First-principles data

crystal, symmetry, system, theory, remark, result, experiment
hexagonal La₂Ru₆SiGe₃, P6̄m2, -2.4% biaxial strain in the (0001) plane, PET-MAD-S 1.6 (machine-learned potential), -, "energy relative to the unstrained cell 13.50 meV/atom; mean in-plane stress, positive in tension -5.477 GPa", -
Na2HgI4, I-4, -, MS2, -, electron effective mass 0.57 m_e, -
hexagonal BaPtSb, P6̄m2, -, PBEsol, -, lattice constant a 4.537 Å; lattice constant c 4.840 Å; density 8.743 g/cm³; mean distance to the nearest neighbour 2.935 Å, "a = 4.535, c = 4.884 Å"
zinc-blende SiGe, F-43m, +1% uniaxial strain along [111], LDA, "doubtful: the k-points may have missed a band edge, or a crossing of bands", electron effective mass 0.28 m_e, -
tetragonal Fe₄Co₃Ni, P4/mmm, +0.5% uniaxial strain along [110], WC, -, density of states within about 0.2 eV of the Fermi level 1.061 states/eV per atom; spin polarisation near the Fermi level -71.75 %; largest spin moment on one atom 2.782 μB, -
orthorhombic Ta₂Mo₂Ge₃Si₅, Amm2, -, revTPSS, -, density of states within about 0.4 eV of the Fermi level 0.281 states/eV per atom, -
monoclinic VPtS₄, P2/m, -, rev-vdW-DF2, -, volume 18.1 Å³/atom, -
orthorhombic NbSn₂, Fddd, +0.5% uniaxial strain along [010], LDA, -, "density of states within about 0.4 eV of the Fermi level 0.519 states/eV per atom; energy relative to the unstrained cell 0.229 meV/atom; uniaxial stress, positive in tension 0.688 GPa", -
rhombohedral Cs₆OCl₄, R3̄c, +1% biaxial strain in the (0001) plane, HSE06, -, calculated band gap 3.04 eV, -
L12 Fe₃Pt, -, -, PBE, -, density of states within about 0.2 eV of the Fermi level 1.076 states/eV per atom; spin polarisation near the Fermi level -63.69 %; largest spin moment on one atom 2.693 μB, "ordered moment = 2.7 μB (ordered fcc, for Fe)"
orthorhombic Cd₃CTe, Pmmm, -, RPBE, -, density of states within about 0.2 eV of the Fermi level 0.267 states/eV per atom, -
tetragonal Mg₆N₂PSb, P4/mmm, -1.2% uniaxial strain along [110], PBEsol, -, "energy relative to the unstrained cell 1.268 meV/atom; uniaxial stress, positive in tension -2.185 GPa", -
tetragonal Mn₂PtPd₅, P4/mmm, -1.6% biaxial strain in the (110) plane, PBEsol, -, strain normal to the (110) plane 1.555 %, -
Fe3CoB4, Pm, -1% uniaxial strain along [001], PBE, -, lattice constant a 3.979 Å; lattice constant b 2.983 Å; lattice constant c 5.315 Å; density 7.098 g/cm³; mean distance to the nearest neighbour 1.962 Å; shortest distance from B to its first shell of neighbours 1.803 Å, -
orthorhombic LaAu₂, Imma, -, r2SCAN, -, calculated band gap 0.00 eV, -
monoclinic MnSeTe, P2₁/c, -, LAK, -, density of states within about 0.4 eV of the Fermi level 0.471 states/eV per atom; spin polarisation near the Fermi level 17.97 %; largest spin moment on one atom 3.946 μB, -
monoclinic Hf₂ZrTiN₄, Cm, -1.6% biaxial strain in the (001) plane, PBE, -, volume 11.1 Å³/atom, -
tetragonal HZO, P4̄m2, at 6 GPa, PET-OMat-S (machine-learned potential), -, lowest optical phonon at the zone centre (negative if imaginary) 104.6 cm⁻¹, -
trigonal GaAlN₂, P3m1, +0.5% biaxial strain in the (0001) plane, CHGNet 0.3.0 (machine-learned potential), -, volume 11.2 Å³/atom, -
MnFe3, Pmm2, +1.6% biaxial strain in the (010) plane, PBEsol, -, volume 10.2 Å³/atom, -
monoclinic MgZnSi₂N₄, P2₁, +1.5% biaxial strain in the (001) plane, PBEsol, -, electron effective mass 0.34 m_e, -
tetragonal SrCaNb₂O₆, P4/mmm, -, PBE, -, density 5.153 g/cm³; mean distance to the nearest neighbour 2.181 Å; lattice constant a 4.041 Å; lattice constant c 8.081 Å; mean distance from the Nb site to its 6 nearest neighbours 2.020 Å, -
La2CrFeO6, Fm-3m, -, PBE, not the ground state, density of states within about 0.2 eV of the Fermi level 0.509 states/eV per atom; spin polarisation near the Fermi level 22.95 %; largest spin moment on one atom 3.792 μB, -
orthorhombic InAgO, Cmme, -, PBEsol, -, formation energy -0.29 eV/atom, -
tetragonal SrAg₂Si₂, I4/mmm, +3% biaxial strain in the (001) plane, PBEsol, -, strain normal to the (001) plane -2.521 %, -
orthorhombic Zr₃MnO₈, Fmm2, -, PBE+U, -, volume 11.2 Å³/atom, -
orthorhombic LaSO, Cmce, +1.5% uniaxial strain along [100], PBEsol, -, calculated band gap 1.26 eV, "LaSO (Cmce): optical gap = 2.56 eV (the onset of absorption within the sulphur pairs, at an unstated temperature, by diffuse reflectance, on a powder)"
monoclinic FeTeS, P2₁/c, "+2% uniaxial strain along [010], other dimensions held", PBE, -, calculated band gap 0.00 eV, -
monoclinic SrZnVF₇, C2, -, PBE+U, -, volume 13.6 Å³/atom, -
zinc-blende cadmium selenide, -, -, PBE, -, electron effective mass 0.05 m_e, "CdSe (F-43m): electron mass = 0.119 m_e (film, doped, 10.5 nm, 4.2 K, cyclotron resonance)"
Mg2Zn3S4Se, R3m, +3% uniaxial strain along [11-20], PBE, -, lattice constant a 3.949 Å; lattice constant c 48.40 Å; density 3.375 g/cm³; mean distance to the nearest neighbour 2.401 Å; shortest distance from S to its first shell of neighbours 2.358 Å; longest distance from S to its first shell of neighbours 2.471 Å, -
orthorhombic Au₅CuSn₂, Pmm2, -, PBE, -, volume 19.4 Å³/atom, -